Calculated properties

Task: estimate the PET-OMat-S (machine-learned potential) result for N₃NbTi₂ [P-3m1, trigonal] (-1.5% biaxial strain in the (0001) plane).
Answer: atomic volume 10 Å³/atom

Task: estimate the PW91 result for Al₂O₃ [R3m, rhombohedral] (+2.4% uniaxial strain along [0001]).
Answer: atomic volume 9 Å³/atom
Experiment gives unstrained Al2O3 (R-3c) a volume of 8.47 Å³/atom (diffraction).

Task: estimate the PBEsol result for CN₂Ta₃ [Amm2, orthorhombic] (+1% biaxial strain in the (010) plane).
Answer: atomic volume 12 Å³/atom

Q: What does PET-OMat-S (machine-learned potential) give for O₅V₂ [Pbam, orthorhombic]?
A: The atomic volume is 15 Å³/atom.
As measured, O5V2 (Pmmn) has a volume of 12.91 Å³/atom (diffraction).

Q: What does PBE give for ordered Sn₀.₅Ge₀.₅Te [Fd-3m, cubic]?
A: The atomic volume is 30 Å³/atom.

Task: estimate the MS2 result for B2 CoHf (at 12 GPa) (remark: not the ground state; doubtful).
Answer: atomic volume 15 Å³/atom
Experiment gives CoHf (Pm-3m) at ambient pressure a volume of 15.84 Å³/atom (diffraction).

Q: What does LAK give for MoO₃Sr [Pm-3m, cubic] (at 20 GPa)?
A: The atomic volume is 12 Å³/atom.

Q: What does PBE+D3(BJ) give for ordered MoS₀.₂₅Se₁.₇₅ [Cm, monoclinic]?
A: The atomic volume is 19 Å³/atom.